{"compound": "trigonal LaRhSeO6", "space_group": "P312", "method": "HSE06 hybrid DFT", "calculated smallest valence-to-conduction band separation at the same k-point [eV]": 3.68}
{"compound": "Li2HgSnSe4", "space_group": "I-42m", "measured": "Li2HgSnSe4 (Pmn21): band gap = 1.93 eV (single crystal)", "method": "r2SCAN meta-GGA", "calculated smallest valence-to-conduction band separation at the same k-point [eV]": 1.27}
{"compound": "AlPS4", "space_group": "I-4", "method": "HSE06 hybrid DFT", "calculated smallest valence-to-conduction band separation at the same k-point [eV]": 3.64}
{"compound": "LiICl4", "space_group": "C2/c", "method": "HSE06 hybrid DFT", "calculated smallest valence-to-conduction band separation at the same k-point [eV]": 3.20}
{"compound": "Ca2MgN2", "space_group": "I4/mmm", "method": "HSE06 hybrid DFT", "calculated smallest valence-to-conduction band separation at the same k-point [eV]": 0.39}
{"compound": "orthorhombic TlOH", "space_group": "Pnma", "measured": "TlOH (phase not stated): density = 7.44 g/cm³ (298 K)", "method": "HSE06+D3", "calculated smallest valence-to-conduction band separation at the same k-point [eV]": 3.10, "crystallographic density Dx [g cm⁻³]": 7.22}
{"compound": "orthorhombic Al2SnO5", "space_group": "Cmcm", "method": "r2SCAN meta-GGA", "calculated smallest valence-to-conduction band separation at the same k-point [eV]": 4.13}
{"compound": "monoclinic NbSe2Cl2", "space_group": "C2/m", "method": "HSE06 hybrid DFT", "calculated smallest valence-to-conduction band separation at the same k-point [eV]": 1.37}
{"compound": "orthorhombic NaZnSb", "space_group": "Pnma", "method": "HSE06 hybrid DFT", "calculated smallest valence-to-conduction band separation at the same k-point [eV]": 0.94}
{"compound": "rhombohedral RbAsF6", "space_group": "R-3", "method": "HSE06 hybrid DFT", "calculated smallest valence-to-conduction band separation at the same k-point [eV]": 8.25}
{"compound": "hexagonal AcH3", "space_group": "P63/m", "method": "r2SCAN meta-GGA", "calculated smallest valence-to-conduction band separation at the same k-point [eV]": 3.65}
{"compound": "tetragonal Ga2BrF", "space_group": "I-4m2", "method": "HSE06+D3", "calculated smallest valence-to-conduction band separation at the same k-point [eV]": 2.41, "crystallographic density Dx [g cm⁻³]": 3.66}
{"compound": "orthorhombic KBaInSb2", "space_group": "Ima2", "method": "HSE06 hybrid DFT", "calculated smallest valence-to-conduction band separation at the same k-point [eV]": 1.27, "crystallographic density Dx [g cm⁻³]": 4.55, "energy relative to competing phases [meV atom⁻¹]": 8}
{"compound": "rhombohedral (H3O)Ge2HBr2", "space_group": "R3m", "method": "HSE06 hybrid DFT", "calculated smallest valence-to-conduction band separation at the same k-point [eV]": 1.09}
{"compound": "rhombohedral AgScS2", "space_group": "R-3m", "method": "r2SCAN meta-GGA", "calculated smallest valence-to-conduction band separation at the same k-point [eV]": 2.07}
{"compound": "tetragonal RbCa2Nb3O10", "space_group": "P4/mmm", "method": "HSE06 hybrid DFT", "calculated smallest valence-to-conduction band separation at the same k-point [eV]": 3.54}
{"compound": "orthorhombic NaIO3", "space_group": "Pnma", "method": "r2SCAN+rVV10", "calculated smallest valence-to-conduction band separation at the same k-point [eV]": 4.36}
{"compound": "lenaite (AgFeS2)", "method": "r2SCAN+rVV10", "calculated smallest valence-to-conduction band separation at the same k-point [eV]": 1.10}
{"compound": "monoclinic GaHCl2", "space_group": "C2/c", "method": "r2SCAN+D4", "calculated smallest valence-to-conduction band separation at the same k-point [eV]": 5.43}
{"compound": "hexagonal LiMgBS3", "space_group": "P6322", "method": "HSE06 hybrid DFT", "calculated smallest valence-to-conduction band separation at the same k-point [eV]": 2.38}
{"compound": "rhombohedral KPt2S3", "space_group": "R-3m", "method": "HSE06 hybrid DFT", "calculated smallest valence-to-conduction band separation at the same k-point [eV]": 2.12}
{"compound": "tetragonal Cu2ZrTeI4", "space_group": "I4/m", "method": "HSE06 hybrid DFT", "calculated smallest valence-to-conduction band separation at the same k-point [eV]": 1.10}
{"compound": "Cs2MnSnCl6", "space_group": "P4/mbm", "method": "HSE06 hybrid DFT", "calculated smallest valence-to-conduction band separation at the same k-point [eV]": 2.52, "calculated Eg (with SOC) [eV]": 2.43}
{"compound": "foordite (SnNb2O6)", "measured": "band gap = 2.3 eV", "method": "HSE06 hybrid DFT", "calculated smallest valence-to-conduction band separation at the same k-point [eV]": 2.63, "calculated Eg (with SOC) [eV]": 2.50}